Calculated properties

Task: estimate the MS2 result for cubic Ni₂AgSn (space group Fm3̄m).
Answer: density of states within about 0.2 eV of the Fermi energy 0.526 states/eV per atom and mean carrier speed at the Fermi energy 6.666 10⁵ m/s

Q: What does LDA+U give for monoclinic CuCrO₂ (space group C2/m)?
A: The highest spin magnetic moment among all atomic sites is 2.719 μB.
Experiment gives CuCrO2 (R-3m) an ordered moment of 2.8 μB (for Cr, give or take 0.2, the largest moment of an elliptical helix, at 5 K, by neutron diffraction, on a single crystal).

Task: estimate the PET-OMat-S (machine-learned potential) result for rhombohedral Ir₄PtNi₂Al (space group R3̄m).
Answer: C11 392.1 GPa, C12 219.7 GPa, C13 150.2 GPa, C33 404.1 GPa and C44 51.87 GPa

Task: estimate the PBEsol result for orthorhombic Ta₃Mo₅ (space group Pmmm).
Answer: heat of formation -0.1 eV atom⁻¹

Q: What does LDA give for tetragonal PbBiSbTe₄ (space group I4̄m2)?
A: The heat of formation is -0.1 eV atom⁻¹.

Task: estimate the PBEsol result for rhombohedral YAgOSe (space group R3m) (at 16 GPa).
Answer: (V − V0)/V0 -13.77 %

Task: estimate the PET-OMAD-S (machine-learned potential) result for trigonal BAlAsSb (space group P3m1) (at 4 GPa).
Answer: average volume per atom 19 A^3/atom

Task: estimate the rigid-ion Morse (force field) result for rhombohedral Cr₃FeO₆ (space group R3) (-2% biaxial strain parallel to (0001)).
Answer: average volume per atom 10 A^3/atom

Task: estimate the LDA result for tetragonal HgZn₂PBi (space group P4mm).
Answer: lowest optical phonon frequency at Γ (imaginary shown as negative) 13.37 1/cm

Q: What does PBEsol give for K2PtCl6-type Rb₂WCl₆ (-3% biaxial strain parallel to (111))?
A: The average volume per atom is 25 A^3/atom.
In the lab, unstrained Rb2WCl6 (Fm-3m) shows a volume of 27.42 Å³/atom (293 K, diffraction).

Task: estimate the PET-OMat-S (machine-learned potential) result for trigonal MnCd₂Zn₃O₆ (space group P3m1).
Answer: C44 27.08 GPa, ν_VRH 0.366, longitudinal sound velocity vl (polycrystalline) 5.150 km s⁻¹, transverse elastic wave velocity in the polycrystal 2.365 km s⁻¹ and Debye temperature from elastic constants 327.8 K

Q: What does PBE give for LaNdO3 (space group P3m1) (-0.5% biaxial strain in the (0001) plane)?
A: The highest spin magnetic moment among all atomic sites is 2.798 μB, the E_strain is 0.661 meV per atom and the half-trace of the in-plane stress tensor (compression negative) is -1.161 GPa.